[rVV10] Hf3Ti2S4Se6 (Cm), isolated sheet, N = 2 layers (remark: doubtful: the gap is so narrow that the bands may be crossed or inverted): theoretical bandgap energy = 0.12 eV
[DFT (PBEsol)] La3CoGa3Ge2 (P-62m), (10-10) slab, 6.2 Å thin film: vacuum work function = 3.28 eV
[DFT (PBEsol)] Ti8GaC4 (I4/m), neutral O_i, 26-atom supercell, referenced to the pure elements: ΔE_f = -4.26 eV
[AK13] BaCa4Se5 (C2/m) (remark: doubtful): conduction-band effective mass = 0.56 m₀
[rMS-RPBEl] ZrNb3C3 (R3m): N(E) within ~0.2 eV of E_F = 0.655 states/eV per atom
[hybrid DFT (HSE06)] BeCdSe2 (Pna21), (100) slab, 13.5 Å thin film: electron affinity χ = 3.50 eV
[DFT (PBEsol)] Sr5IrSnN2 (P4/mmm) (remark: not the ground state): N(E) within ~0.4 eV of E_F = 0.622 states/eV per atom, spin polarisation near the Fermi level = -2.04 %, largest atomic spin magnetic moment = 0.618 μB
[DFT (r2SCAN)] Cu2CdGeTe4 (I-42m), Ti substituting for Cd, 1 in 5 (remark: doubtful: the k-mesh, or the interpolation on it, may be too coarse): average bond length at the dopant site (4 nearest neighbors) = 2.709 Å
[r2SCAN+SOC] Mg2Ru2P (P4/mbm), (100) slab, 12.0 Å thin film: theoretical bandgap energy = 0.00 eV
[optPBE-vdW] MgTi2Mo (P4/mmm), (110) surface, 11.4 Å film: vacuum work function = 4.36 eV
[rVV10] MnS6F2 (C2/m), isolated sheet, N = 2 layers (remark: not the ground state): electron affinity χ = 4.43 eV
[DFT (PBEsol)] YAuGe (Cmc21): mean atomic volume = 20.3 Å3/atom; vs lab value: YAuGe (P63mc): volume 20.52 Å³/atom (diffraction)
[HISS] Mg2Cr2O7, (110)-oriented film, ca. 15 Å thick, in the ordered crystal's own setting, outermost O sites occupied by S (remark: doubtful: the cells may be in different spin or electronic states, so their differences needn't come from the stated change): E_vac − E_VBM = 6.52 eV
[hybrid DFT (HSE06)] SbNO (Cc): theoretical bandgap energy = 2.62 eV
[hybrid DFT (HSE06)] Fe3NiGa12 (Amm2): N(E) within ~0.4 eV of E_F = 0.124 states/eV per atom, spin polarisation near the Fermi level = 44.32 %, largest atomic spin magnetic moment = 1.306 μB
[DFT (PBEsol)] C15 ZrMo2, neutral Zr_Mo, periodic cell with 24 atoms: R(589 nm) = 66.10 %, index of refraction at 589 nm = 4.045, k at 589 nm = 4.719, index of refraction at 193 nm = 1.043, k at 193 nm = 2.898
[DFT (r2SCAN)] MgHgBeS3 (P3m1), (11-20) slab, 7.7 Å thin film: electron affinity χ = 3.72 eV
[DFT (PBEsol)] BaCaMnTe3 (Cmcm) (remark: not the ground state): theoretical max. energy gap near E_F = 0.365 eV, theoretical E_gap (HOMO-LUMO) = 0.365 eV
[DFT-LDA] Mn (P63/mmc), (0001) surface, 15.9 Å film: γ_surf = 3.18 J/m^2
[optPBE-vdW] HfTiSe4 (P2/m): mean atomic volume = 24.6 Å3/atom
[hybrid DFT (HSE06)] wurtzite-derived cadmium germanium nitride, (010) slab, 10.3 Å thin film: γ_surf = 1.56 J/m^2
[hybrid DFT (HSE06)] thortveitite-type In2Ge2O7 (C2/m): theoretical max. energy gap near E_F = 3.891 eV, theoretical E_gap (HOMO-LUMO) = 3.891 eV; vs lab value: band gap 4.43 eV
[HISS] CsNaPH (P3m1), (11-20) slab, 10.2 Å thin film: theoretical bandgap energy = 1.71 eV
[hybrid DFT (HSE06)] IrGe (Pnma), (110) slab, 7.5 Å thin film: N(E) within ~0.2 eV of E_F = 0.359 states/eV per atom